{"compound": "Se5Sn3Te", "space_group": "R3", "method": "rVV10", "remark": "doubtful: it relaxed to a cell whose proportions differ from the given one's by over 8%; without LO-TO splitting", "highest zone-center phonon [cm⁻¹]": 206}
{"compound": "C6Si3Ta2Ti", "space_group": "P3m1", "method": "GGA-PBEsol", "remark": "without LO-TO splitting", "highest zone-center phonon [cm⁻¹]": 769}
{"compound": "Cu4Ni", "space_group": "I4/m", "system": "(001) plane strained biaxially by +2.4%", "method": "AM05", "volume [Å³ per atom]": 11.2}
{"compound": "O2Se", "space_group": "Ima2", "measured": "O2Se (P42/mbc): volume 14.58 Å³/atom (139 K, diffraction)", "method": "GGA-PBEsol", "volume [Å³ per atom]": 16.7}
{"compound": "Y5GaN6", "space_group": "P2/m", "method": "HSE", "formation energy [eV per atom]": -1.45}
{"compound": "Sn2TeSe4S2", "space_group": "C2", "method": "PET-OMat-S+D3(BJ) (machine-learned potential)", "shear modulus (Hill average) [GPa]": 17.13, "Young's modulus (Hill average) [GPa]": 43.75, "highest zone-centre vibration of the computed cell [cm⁻¹]": 285.7, "energy of mixing from Sn2TeS6 and Sn2TeSe6 in the P-31m structure [meV/atom]": 2.353, "Poisson's ratio (Hill average)": 0.277}
{"compound": "CdCu2PbS4", "space_group": "I-42m", "system": "using the Cu2CdGeS4 cell parameters", "method": "LDA", "theoretical band gap [eV]": 0.00}
{"compound": "GaAl3N4", "space_group": "P3m1", "system": "+1.5% uniaxial strain along [0001]", "method": "r²SCAN", "mean transverse strain [%]": -0.273}
{"compound": "Rb3TlCl4", "space_group": "I4/mmm", "method": "rev-vdW-DF2", "volume [Å³ per atom]": 35.3}
{"compound": "Au2In2La", "space_group": "I4/mmm", "method": "GGA-PBEsol", "elastic constant C33 [GPa]": 129.7, "elastic constant C44 [GPa]": 27.97, "Drude plasma energy (mean over directions) [eV]": 5.170, "Drude plasma energy (in the basal plane) [eV]": 5.623, "Drude plasma energy (along c) [eV]": 4.119, "resistivity times mean free path, ρλ (mean over directions) [10⁻¹⁶ Ω m²]": 13.43}
{"compound": "Cu2NiW", "space_group": "P4mm", "method": "MACE-MPA-0 (machine-learned potential)", "bulk modulus [GPa]": 181}
{"compound": "CdN2Si", "space_group": "I-42d", "method": "HSE", "remark": "doubtful: it includes the strain energy of another functional's geometry", "formation energy [eV per atom]": -0.61}
{"compound": "Al2O4Sr", "space_group": "Pnma", "system": "pressure: 10 GPa", "method": "r²SCAN", "static dielectric constant": 10.6}
{"compound": "BaCdEu4", "space_group": "P4/mmm", "method": "HISS", "remark": "doubtful: it relaxed to a cell whose proportions differ from the given one's by over 8%", "magnetic moment [μB per atom]": 5.10}
{"compound": "AsIn4NP2", "space_group": "R3m", "system": "pressure: 6 GPa", "method": "r²SCAN", "lattice constant a [Å]": 3.948, "lattice constant c [Å]": 39.26, "density [g/cm³]": 5.735, "mean distance to the nearest neighbour [Å]": 2.375}
{"compound": "Al2AsNi3", "space_group": "R-3m", "system": "using the Mg2Ni3As cell parameters", "method": "optB88-vdW", "remark": "doubtful: the average over energy may be far from the value at the Fermi level itself, and can even change the other way", "density of states within about 0.2 eV of the Fermi level [states/eV per atom]": 0.557}